Simulation summary

LDA run on layered LiCoO2 [R-3m] finished: a = 2.786 angstrom, cell length c = 13.542 angstrom; vs experiment: a = 2.816, c = 14.05 Å (layered α-NaFeO2 type (HT), powder, hydrothermally synthesised, XRD)
LDA run on orthorhombic Ba2BiInS5 [Cmc21] finished: a = 4.112 angstrom, cell parameter along the b axis = 17.947 angstrom, cell length c = 12.498 angstrom; vs experiment: a = 4.253, b = 18.252, c = 12.685 Å (293 K, diffraction, on the paper's own axes)
vdW-DF3-opt2 run on cubic PtCu3 [Pm-3m] finished: a = 3.702 angstrom; vs experiment: a = 3.717 Å (cubic)
MS2 run on SrCrO4 [P21/c] finished: a = 6.727 angstrom, cell parameter along the b axis = 7.405 angstrom, cell length c = 8.584 angstrom, unit-cell angle β = 126.38 degrees; vs experiment: a = 7.065, b = 7.376, c = 6.741 Å (monazite-type, P21/n setting, powder XRD, on the paper's own axes)
vdW-DF2 run on wolframite InTaO4 finished: a = 4.941 angstrom, cell parameter along the b axis = 5.973 angstrom, cell length c = 5.308 angstrom, unit-cell angle β = 91.27 degrees; vs experiment: a = 4.826, b = 5.775, c = 5.155 Å (wolframite, powder XRD, on the paper's own axes)
r²SCAN+D4 run on orthorhombic Eu3In2P4 [Pnnm] finished: a = 6.580 angstrom, cell parameter along the b axis = 15.958 angstrom, cell length c = 4.273 angstrom; vs experiment: a = 6.699, b = 16.097, c = 4.271 Å (90 K, diffraction, on the paper's own axes)
vdW-DF3-opt2 run on monoclinic NaH3Se2O6 [P21/c] finished: a = 5.743 angstrom, cell parameter along the b axis = 4.741 angstrom, cell length c = 11.594 angstrom, unit-cell angle β = 118.63 degrees
r²SCAN+rVV10 run on wurtzite-stannite Cu2ZnSiS4 finished: a = 7.280 angstrom, cell parameter along the b axis = 6.384 angstrom, cell length c = 6.098 angstrom; vs experiment: a = 7.437, b = 6.4, c = 6.139 Å (single crystal, 296 K, single-crystal X-ray diffraction, on the paper's own axes)